DFT results

Ba4CoTaO8 (Cmmm), Cs substituting for Ba (site 2 of 2), 1 in 12; PBE0 (remark: doubtful: the step to a band edge, which was taken from another method's bands, may not hold here); computed largest gap near E_F: 0.872 eV
monoclinic Mg₄B₁₅Ge (Cm), middle pair; PBEsol; computed largest gap near E_F: 0.268 eV; computed gap between the highest occupied and lowest unoccupied levels: 0.268 eV
monoclinic ordered Mg₀.₆₂₅Zn₀.₃₇₅O (P2/m), neutral v_O (site 2 of 4), 32-atom cell; B1WC; computed largest gap near E_F: 2.905 eV; computed gap between the highest occupied and lowest unoccupied levels: 2.905 eV
rhombohedral LiLa₂FeO₆ (R-3); TPSSh (remark: not the ground state); computed largest gap near E_F: 1.637 eV; computed gap between the highest occupied and lowest unoccupied levels: 1.637 eV; largest single-site spin moment (m_max): 2.506 μ_B
monoclinic ordered Hg₀.₅Zn₀.₅S₀.₂₅Te₀.₇₅ (Cm), Al_Zn (next to 4 Te), 1 in 8; HSE06; computed largest gap near E_F: 0.513 eV; computed gap between the highest occupied and lowest unoccupied levels: 0.000 eV
monoclinic Zn₃SSe₂ (Cm); r2SCAN+D3(BJ)-ATM; computed largest gap near E_F: 2.091 eV; computed gap between the highest occupied and lowest unoccupied levels: 2.091 eV
cubic Ba₂UMnO₆ (Fm-3m); PBEsol; computed largest gap near E_F: 1.194 eV; computed gap between the highest occupied and lowest unoccupied levels: 0.000 eV
orthorhombic Y₂ScN₃ (Cmc2₁), neutral Cuᵢ, 36-atom cell; HSE06; computed largest gap near E_F: 1.523 eV; computed gap between the highest occupied and lowest unoccupied levels: 0.000 eV
trigonal ordered MoSSe₀.₅Te₀.₅ (P3m1); rVV10; computed largest gap near E_F: 0.489 eV; computed gap between the highest occupied and lowest unoccupied levels: 0.489 eV
monoclinic ordered Sn₀.₄Ge₀.₆S₀.₂Te₀.₈ (Cm); HSE06; computed largest gap near E_F: 0.791 eV; computed gap between the highest occupied and lowest unoccupied levels: 0.791 eV
orthorhombic ordered Sr₀.₇₅Ca₀.₂₅O (Cmmm); HSE06; computed largest gap near E_F: 4.816 eV; computed gap between the highest occupied and lowest unoccupied levels: 4.816 eV
stannite Cu₂ZnGeSe₄; r2SCAN0 (remark: doubtful); computed largest gap near E_F: 1.661 eV; vs measured: Cu2ZnGeSe4 (phase not stated): band gap = 1.6 eV (direct)
monoclinic AgVO₃ (C2/c); HSE06 (remark: doubtful: this method may have relaxed the cell to another structure than the given one); computed largest gap near E_F: 3.519 eV; computed gap between the highest occupied and lowest unoccupied levels: 3.519 eV
KH8N3 (C2221), neutral K vacancy, 48-atom cell; DD-r2SCANH; computed largest gap near E_F: 3.410 eV; computed gap between the highest occupied and lowest unoccupied levels: 1.168 eV; total magnetic moment per cell: 1 μ_B; largest single-site spin moment (m_max): 0.180 μ_B
HfGe2SiO8 (C2/m); LAK; computed largest gap near E_F: 3.503 eV; computed gap between the highest occupied and lowest unoccupied levels: 3.503 eV
orthorhombic MoBr₃ (Pmmn); r2SCAN+rVV10; computed largest gap near E_F: 1.954 eV; computed gap between the highest occupied and lowest unoccupied levels: 1.954 eV
monoclinic NaScAs₂O₇ (C2), neutral v_O (site 2 of 4), 33-atom cell; HSE06; computed largest gap near E_F: 4.911 eV; computed gap between the highest occupied and lowest unoccupied levels: 4.911 eV
CuCd2InSe4 (Cm), neutral Cd-on-In antisite, 32-atom cell; r2SCAN; computed largest gap near E_F: 0.232 eV; computed gap between the highest occupied and lowest unoccupied levels: 0.000 eV; vs measured: undoped CuCd2InSe4 (alloy, F-43m): band gap = 1.05 eV
hexagonal BaSi₄O₉ (P-6c2), Br_O (2-fold site), 1 in 18; PBEsol (remark: doubtful: the cell isn't fully relaxed); computed largest gap near E_F: 1.808 eV; computed gap between the highest occupied and lowest unoccupied levels: 0.707 eV
Cs2RbK2CuSb2 (R-3m); r2SCAN; computed largest gap near E_F: 1.445 eV; computed gap between the highest occupied and lowest unoccupied levels: 1.445 eV
Sb2AsS2 (C2/m), Si substituting for As, 1 in 6; HSE06+D3(BJ); computed largest gap near E_F: 0.589 eV; computed gap between the highest occupied and lowest unoccupied levels: 0.000 eV
orthorhombic Na₂FeSe₂ (Ibam), neutral v_Se, 30-atom cell; HSE06 (remark: not the ground state; doubtful: the cells may differ in a second way, such as a distortion that only some of them made, so their differences needn't come from the stated change); computed largest gap near E_F: 1.230 eV; computed gap between the highest occupied and lowest unoccupied levels: 1.230 eV
monoclinic ordered GaP₀.₈Sb₀.₂ (Cm); HSE06; computed largest gap near E_F: 1.469 eV; computed gap between the highest occupied and lowest unoccupied levels: 1.469 eV
monoclinic ScInGa₂O₆ (Cm), neutral v_Ga (4-fold site), 30-atom cell; PBEsol (remark: doubtful); computed largest gap near E_F: 1.757 eV
rhombohedral GeSb₂Te₄ (R3m), Tl_Ge, 1 in 4; HSE06; computed largest gap near E_F: 0.304 eV; computed gap between the highest occupied and lowest unoccupied levels: 0.000 eV
post-perovskite MgGeO3 (Cmcm); GW (G0W0@r2SCAN); computed largest gap near E_F: 5.491 eV; computed gap between the highest occupied and lowest unoccupied levels: 5.491 eV; vs measured: MgGeO3 (Pbca): optical gap = 5.68 eV (polycrystal, 295 K, diffuse reflectance)
H-type La₂Si₂O₇ (P-1), neutral v_La (site 1 of 4), 44-atom cell; HSE06; computed largest gap near E_F: 4.423 eV; computed gap between the highest occupied and lowest unoccupied levels: 0.172 eV; total magnetic moment per cell: 3 μ_B; largest single-site spin moment (m_max): 0.660 μ_B
Lu2O3 (R-3c), S substituting for O, 1 in 18; PBEsol; computed largest gap near E_F: 3.489 eV; computed gap between the highest occupied and lowest unoccupied levels: 3.489 eV; vs measured: undoped Lu2O3 (cubic, Ia-3): band gap = 5.8 eV
orthorhombic ordered Ga₀.₂₅Al₀.₇₅P (Pmm2), under -0.75% of biaxial strain in the (100) plane ({110} on the underlying cubic axes); HSE06; computed largest gap near E_F: 2.195 eV; computed gap between the highest occupied and lowest unoccupied levels: 2.195 eV
VOF (Pnma); r2SCAN; computed largest gap near E_F: 0.790 eV; computed gap between the highest occupied and lowest unoccupied levels: 0.790 eV
Fr2NaFeCl6 (Fm-3m), Mg substituting for Fe, 1 in 4; HSE06; computed largest gap near E_F: 2.990 eV; computed gap between the highest occupied and lowest unoccupied levels: 0.000 eV; total magnetic moment per cell: 16 μ_B; largest single-site spin moment (m_max): 4.184 μ_B
La3Y2ScO9 (Cm), Lu substituting for Y (site 2 of 2), 1 in 4; rMS-RPBEl; computed largest gap near E_F: 4.050 eV; computed gap between the highest occupied and lowest unoccupied levels: 4.050 eV